Computed values

When a Bi atom occupying a Si lattice site (Bi(Si)) in wurtzite-derived BeSiN2 (1 in 16) is calculated with PBEsol (remark: doubtful: the cell isn't fully relaxed), the net spin magnetisation per cell is 1 μ_B and the highest spin magnetic moment among all atomic sites is 0.172 μ_B.
When Ba substituting for K in KGaH in C2/m (1 in 24) is calculated with r2SCAN (remark: doubtful), the substitutional energy is -0.47 eV.
We ran r2SCAN on Sc3Co2Ga in P4/mmm, #123 and found that its density of states within about 0.4 eV of the Fermi energy is 0.432 states/eV per atom, its DOS spin polarization near E_F is 25.54 % and its highest spin magnetic moment among all atomic sites is 1.354 μ_B.
We ran BLYP on an As atom occupying a Se lattice site (As(Se)) (site 1 of 2) in ordered HgS0.25Se0.75 in Pmn21, #31 (1 in 12) (remark: doubtful) and found that its net spin magnetisation per cell is 0.499 μ_B and its highest spin magnetic moment among all atomic sites is 0.059 μ_B.
We ran HLE17 on the MgBe2S3 (010) surface in Cc, #9 (10.9 Å film) and found that its theoretical electronic band gap is 4.58 eV.
We ran PBEsol on ScTaO4 in P2/m, #10 (remark: doubtful) and found that its hole conductivity effective mass (directional harmonic mean) is 2.317 m0.
We ran vdW-DF3-opt2 on ordered Si1.5Ge0.5C in Cm, #8 and found that its density of states within about 0.2 eV of the Fermi energy is 0.181 states/eV per atom.
When the Hf2S (11-20) surface in P63/mmc, #194 (8.4 Å film) is calculated with HSE06, the vacuum work function is 3.33 eV.
When MnAl5 in P6322, #182 is calculated with PBEsol+SOC, the density of states within about 0.4 eV of the Fermi energy is 0.427 states/eV per atom.
We ran PBEsol on the Co (0001) surface in P6/mmm, #191 (3.2 Å film) and found that its surface energy per unit area is 2.75 J m⁻². Experiment gives Co (Fm-3m) a mean surface energy of 1.95 J/m² (solid-vapour, near melting point).
We ran PBEsol+D3(BJ) on Ge substituting for In in a sheet of InS (1 in 18) (remark: doubtful) and found that its vacuum work function is 4.47 eV.
When C substituting for N (site 3 of 7) in In3GaAl3N7 in R3m (1 in 21) is calculated with r2SCAN+D4 (remark: doubtful: the moment doesn't fit the electron count, so bands are partly filled on this k-mesh), the theoretical maximum gap around the Fermi energy is 1.115 eV and the theoretical E_gap (HOMO-LUMO) is 0.000 eV.
We ran r2SCAN on Au4SnSiSb2 in Imma, #74 and found that its density of states within about 0.4 eV of the Fermi energy is 0.397 states/eV per atom and its highest Gamma-point phonon wavenumber of the calculated cell is 212.9 cm⁻¹.
We ran TM on TaNb3Ir5 in Imm2 (remark: doubtful: it includes the strain energy of another functional's geometry) and found that its ΔH_f is -0.51 eV atom⁻¹.
We ran DD-r2SCANH on neutral Pb on the P site (Pb(P)) in PbGeP2O8 in C2/c, #15 (48-atom cell) (remark: doubtful) and found that its theoretical maximum gap around the Fermi energy is 3.006 eV.
When the neutral Al self-interstitial (Al(i)) in LaPtAlO6 in P312, #149 (27-atom cell, from the pure elements) is calculated with r2SCAN, the formation enthalpy is -8.81 eV.
We ran PBEsol on MgTiO3 in P-1, #2 (remark: without LO-TO splitting) and found that its highest-frequency Γ mode without LO–TO splitting is 853 cm⁻¹. In the lab, MgTiO3 (R-3) shows a highest zone-centre phonon of 714 cm⁻¹ (powder, 293 K, Raman spectroscopy).
We ran BEEF-vdW on the TlAsTe2 (11-20) surface in R3m, #160 (6.2 Å film) and found that its IP is 4.95 eV.
We ran r2SCAN+rVV10+SOC on the MgZn2WN4 (100) surface in I-42m, #121 (7.0 Å film) (remark: doubtful: it includes the strain energy of another functional's geometry) and found that its surface energy per unit area is 2.54 J m⁻².
When Cu2HgSiS2Se2 in P1 is calculated with r2SCAN, the theoretical electronic band gap is 0.44 eV.
When a Si atom occupying a Ga lattice site (Si(Ga)) in Mg3GaSn4 in Pmmm, #47 (1 in 4) is calculated with LDA, the density of states within about 0.4 eV of the Fermi energy is 0.442 states/eV per atom.
When a Lu atom occupying a Ba lattice site (Lu(Ba)) in Ba2LaNbO6 in C2/m, #12 (1 in 6) is calculated with HSE06, the theoretical E_gap (HOMO-LUMO) is 0.000 eV.
We ran HSE06 on a Mg atom occupying an Ag lattice site (Mg(Ag)) (next to 12 Ag) in PtAg3 in P-6m2, #187 (3.7% Mg) (remark: doubtful) and found that its density of states within about 0.4 eV of the Fermi energy is 0.252 states/eV per atom.
We ran rev-vdW-DF2 on a sheet of 2H-CdI2 in P-3m1 (1 layer) and found that its cleavage energy E_cl is 0.21 J m⁻².
When Sc4Zr2Al2SiC in I4/mmm, #139 is calculated with PBEsol, the theoretical electronic band gap is 0.00 eV.
We ran PBEsol on a neutral Ni vacancy (V(Ni)) (site 2 of 3) in Fe4PdNi5 in Pmmm, #47 (40-atom cell) and found that its density of states within about 0.4 eV of the Fermi energy is 0.928 states/eV per atom, its DOS spin polarization near E_F is -38.42 %, its net spin magnetisation per cell is 55.66 μ_B and its highest spin magnetic moment among all atomic sites is 2.782 μ_B.
We ran HSE06 on the (11-20) surface of In3Ga2As4Sb in R3m (8.5 Å film) and found that its electron affinity χ is 3.71 eV.
We ran rMS-RPBEl on MgPdAuZn in F-43m and found that its theoretical electronic band gap is 0.00 eV.
We ran HSE06 on Al32P20SiAs11 in Cm, #8 and found that its theoretical maximum gap around the Fermi energy is 2.135 eV and its theoretical E_gap (HOMO-LUMO) is 0.000 eV.
When a (100)-oriented film of InBiS2 (about 12 Å thick (on the ordered crystal's own axes), with Te for the outermost S) is calculated with HSE06 (remark: doubtful), the vacuum work function is 4.36 eV.
We ran r2SCAN on ordered W0.25Mo0.75C in Pmn21, #31 and found that its cell volume per atom is 10.4 A^3/atom.
We ran r2SCAN+D3(BJ)+SOC on the (11-20) surface of SrIn2N2 in P63/mmc (7.0 Å film) and found that its surface energy per unit area is 1.31 J m⁻².